Compound & Symmetry & System & Method & Remark & Result & experiment \\
\hline
NbSn₂S₄Se₂ & C2/m, #12 & - & optB88-vdW & - & density of states within about 0.2 eV of the Fermi level 0.258 states/eV per atom & - \\
scheelite-type strontium molybdate(VI) & I4₁/a, #88 & Ta_Mo center, substitution level 1/4 & r2SCAN+D3(BJ)-ATM & - & net spin moment of the cell 1 μB & - \\
Mg₄Pd₅Au & P4/mmm, #123 & (101) facet, 12.6 Å thick film & r2SCAN+SOC & - & theoretical band gap 0.00 eV & - \\
CsO₃Cl & R3m, #160 & (112̄0) facet, 9.5 Å thick film & r2SCAN & - & surface energy 0.18 J/m² & - \\
Mg₃Cd₃SSe₅ & Cm, #8 & Hg_Cd center (site 2 of 3), substitution level 1/9 & r2SCAN & - & lattice constant a 15.63 Å; lattice constant b 4.246 Å; lattice constant c 10.11 Å; mean distance from the doped site to its 4 nearest neighbours 2.662 Å; change in volume per atom 0.137 % & - \\
MnZnFe₄O₈ & F4̄3m, #216 & neutral Mn_Fe center, 28-atom supercell, referenced to the pure elements & PBEsol & - & formation energy -1.08 eV & - \\
Ti₄CuSe₈ & I4̄m2, #119 & neutral Nᵢ center, 26-atom supercell, referenced to the pure elements & PET-MAD-S 1.6 (machine-learned potential) & - & formation energy 0.78 eV & - \\
BaAg₅Zn₂ & Immm, #71 & (010) facet, 7.6 Å thick film & HSE06 & doubtful: it includes the strain energy of another functional's geometry & surface energy 0.70 J/m² & - \\
Ga8Se5S3 & P3m1 & Zn substituting for Ga (site 2 of 8), 1 in 24 & rVV10 & doubtful & net spin moment of the cell 0.122 μB; largest spin moment on one atom 0.011 μB & - \\
EuIrSn₂ & Cmcm, #63 & (010) facet, 5.5 Å thick film & PBEsol & - & spin polarisation near the Fermi level 54.25 %; largest spin moment on one atom 6.795 μB & - \\
Ag₂S (disilver sulfide) & P2₁2₁2₁, #19 & - & r2SCAN & - & volume 18.3 Å³ per atom & Ag2S (P21/c): volume = 18.95 Å³/atom (diffraction) \\
Ba₂PdSn₃ & Fmmm, #69 & - & SCAN & - & density of states within about 0.4 eV of the Fermi level 0.527 states/eV per atom & - \\
Ti₂VMo₂ & - & slab model of the (0001) surface, thickness ≈ 14 Å, indices referred to the ordered cell, Hf substituted for the outermost Ti & LDA & - & density of states within about 0.2 eV of the Fermi level 1.149 states/eV per atom & - \\
ordered SrAuP₀.₅As₀.₅ & P6̄m2, #187 & neutral Au_As center, 24-atom supercell, referenced to the pure elements & MACE-MPA-0 (machine-learned potential) & - & formation energy 1.43 eV & - \\
CrPd₂O₆ & - & neutral Cr_Pd center in a sheet, 27 atoms per supercell & TASK & - & net spin moment of the cell 8 μB; largest spin moment on one atom 2.512 μB & - \\
Rh₃Cu & P6̄m2, #187 & neutral Va_Rh center (next to 12 Rh), 36 atoms per supercell & r2SCAN+SOC & doubtful: the average over energy may be far from the value at the Fermi level itself, and can even change the other way & density of states within about 0.4 eV of the Fermi level 1.385 states/eV per atom & - \\
ordered Sn₀.₃₇₅Ge₀.₆₂₅Se₀.₂₅Te₀.₇₅ & Cm, #8 & neutral Va_Se center (next to 3 Ge and 3 Sn), 48 atoms per supercell & HSE06 & - & theoretical gap between filled and empty levels 0.198 eV & - \\
CdCN2 & R-3m & Sr substituting for Cd, 1 in 13 & HSE06 & - & theoretical widest gap near the Fermi level 3.691 eV; theoretical gap between filled and empty levels 3.691 eV & - \\
Ti₃S₄Se₂ & P3m1, #156 & As_Se center (site 2 of 2), substitution level 1/8 & SevenNet-0 (machine-learned potential) & doubtful: it includes the strain energy of another functional's geometry & substitution energy 1.37 eV & - \\
LuTaO4 & C2/m & - & r2SCAN+rVV10 & - & formation energy -3.48 eV per atom & - \\
wolframite-type scandium orthoniobate & - & - & HSE06 & - & lattice constant a 4.813 Å; lattice constant b 5.681 Å; lattice constant c 5.087 Å & - \\
Pd₃ZnO₆ & Cmmm, #65 & neutral Va_Pd center (6-fold site), 40 atoms per supercell & HSE06 & doubtful & theoretical widest gap near the Fermi level 0.500 eV & - \\
Nb2Mo3 & R-3m & (0001) surface, 9.2 Å film & HSEsol & - & theoretical band gap 0.00 eV & - \\
ordered PtS₁.₅Se₀.₅ & Cm, #8 & two-dimensional structure, 2-layer stack & optB88-vdW & doubtful & ionization energy 6.08 eV & - \\